Simulation summary

Measurements on undoped Cu2ZnGeSe4 (I-4) find a band gap of 1.38 eV (powder, diffuse reflectance). According to HSEsol, a Cr-on-Ge substitution in stannite CZGSe (substitution level 1/4) has a theoretical max. energy gap near E_F of 0.525 eV, a theoretical energy of the lowest unoccupied state relative to the highest occupied state of 0.525 eV, a total spin moment m_s of the cell of 2 Bohr magnetons and a largest on-site spin moment of 2.756 Bohr magnetons.